Computed values

## CdGeTeO6 (space group P312, No. 149)
SevenNet-l3i5 (machine-learned potential) results
remark: without LO-TO splitting
highest zone-center phonon frequency: 667 cm-1

## SiTe2 (space group Ibam)
rVV10 results
remark: without LO-TO splitting
highest zone-center phonon frequency: 380 cm-1

## KBr2 (space group C2/m, No. 12), +1.5% biaxial strain in the (100) plane
AM05 results
remark: without LO-TO splitting
highest zone-center phonon frequency: 209 cm-1

## silver orthothiophosphate (space group Pmn21, No. 31), +1% biaxial strain in the (100) plane
r2SCAN meta-GGA results
remark: without LO-TO splitting
highest zone-center phonon frequency: 529 cm-1

## NbTi2AlB (space group P4/mmm, No. 123)
PET-MAD-S 1.6 (machine-learned potential) results
remark: without LO-TO splitting
highest zone-center phonon frequency: 717 cm-1

## LuTaN2O (space group Pmc21, No. 26)
MACE-MPA-0 (machine-learned potential) results
remark: without LO-TO splitting
highest zone-center phonon frequency: 887 cm-1

## Si5CGe4 (space group I-4m2)
DFT (PBEsol) results
remark: without LO-TO splitting
highest zone-center phonon frequency: 516 cm-1

## Mg2SnS3O (space group Cm, No. 8), +5.4% shear strain between [001] and [010]
DFT (PBEsol) results
remark: without LO-TO splitting
highest zone-center phonon frequency: 555 cm-1

## FePt2Ni (space group P4/mmm, No. 123), -2.25% uniaxial strain along [001]
EAM (force field) results
remark: without LO-TO splitting
highest zone-center phonon frequency: 243 cm-1

## TaCo2Al (space group Fm-3m, No. 225)
BLYP results
remark: without LO-TO splitting
highest zone-center phonon frequency: 277 cm-1

## barium fluosilicate (space group Fm-3m, No. 225), +4.5% biaxial strain in the (001) plane
DFT (PBEsol) results
remark: without LO-TO splitting
highest zone-center phonon frequency: 679 cm-1

## IrNiCu (space group I4mm, No. 107)
HSE06 hybrid DFT results
remark: without LO-TO splitting
highest zone-center phonon frequency: 262 cm-1

## strontium pyrotantalate (space group Cmcm, No. 63), +1.12% shear strain between [100] and [001]
r2SCAN meta-GGA results
remark: without LO-TO splitting
highest zone-center phonon frequency: 878 cm-1

## TaB3 (space group C2/m, No. 12)
PET-OMat-S (machine-learned potential) results
remark: without LO-TO splitting
highest zone-center phonon frequency: 881 cm-1

## RbIF (space group I4/mmm, No. 139)
PET-MAD-S 1.6 (machine-learned potential) results
remark: without LO-TO splitting
highest zone-center phonon frequency: 280 cm-1

## Sr2BiBr2 (space group I4/mmm, No. 139)
r2SCAN meta-GGA results
remark: without LO-TO splitting
highest zone-center phonon frequency: 174 cm-1

## cyclohexasulfur (elemental sulfur), at 1 GPa
rVV10 results
remark: without LO-TO splitting
highest zone-center phonon frequency: 430 cm-1
experiment: S (R-3) at ambient pressure: highest zone-centre phonon 471 cm⁻¹ (183 K, Raman)

## Ti3TaNb2W3Al3 (space group Imm2, No. 44)
N12 results
remark: without LO-TO splitting
highest zone-center phonon frequency: 407 cm-1

## rock salt strontium monoxide (space group Fm-3m, No. 225), -0.5% uniaxial strain along [110]
r2SCAN meta-GGA results
remark: without LO-TO splitting
highest zone-center phonon frequency: 221 cm-1
experiment: unstrained SrO (Fm-3m): highest zone-centre phonon 224 cm⁻¹

## SiGe (space group Imm2)
r2SCAN meta-GGA results
remark: without LO-TO splitting
highest zone-center phonon frequency: 468 cm-1
experiment: Si0.5Ge0.5 (diamond-type random alloy, Fd-3m): highest zone-centre phonon 490 cm⁻¹ (film, 300 K, Raman scattering)

## Ba2PdLi (space group R3m, No. 160)
DFT (PBEsol) results
remark: without LO-TO splitting
highest zone-center phonon frequency: 345 cm-1

## tin(II) oxide (space group Pmn21, No. 31), +0.75% shear strain between [100] and [010]
DFT-LDA results
remark: without LO-TO splitting
highest zone-center phonon frequency: 480 cm-1

## ordered AuInS1.5Se0.5 (space group C2, No. 5)
PET-MAD-S 1.6 (machine-learned potential) results
remark: without LO-TO splitting
highest zone-center phonon frequency: 336 cm-1

## hcp Cd (space group P63/mmc)
DFT (PBEsol) results
remark: without LO-TO splitting
highest zone-center phonon frequency: 104 cm-1

## B19 NbPt
SG4 results
remark: without LO-TO splitting
highest zone-center phonon frequency: 217 cm-1

## ordered In0.25Ga0.25Al0.5Sb (space group P-42m, No. 111)
DFT (PBEsol) results
remark: without LO-TO splitting
highest zone-center phonon frequency: 315 cm-1

## Ta4W3Al (space group Pmmm, No. 47)
EAM (force field) results
remark: without LO-TO splitting
highest zone-center phonon frequency: 282 cm-1

## Ba2MgAu (space group Amm2, No. 38)
MACE-MPA-0 (machine-learned potential) results
remark: without LO-TO splitting
highest zone-center phonon frequency: 195 cm-1

## CoNiTe2O2 (space group P4mm, No. 99), -2.4% biaxial strain in the (001) plane
DFT (PBEsol) results
remark: without LO-TO splitting
highest zone-center phonon frequency: 641 cm-1

## Pt8NiPd (space group P4/m, No. 83), +1.6% biaxial strain in the (001) plane
EAM (force field) results
remark: without LO-TO splitting
highest zone-center phonon frequency: 192 cm-1

## ordered AlP0.25As0.5Sb0.25 (space group I-4, No. 82)
GFN1-xTB (tight binding) results
remark: without LO-TO splitting
highest zone-center phonon frequency: 401 cm-1

## MgHfNiZn (space group F-43m, No. 216), on the lattice of MgHfPtZn
r2SCAN meta-GGA results
remark: without LO-TO splitting
highest zone-center phonon frequency: 255 cm-1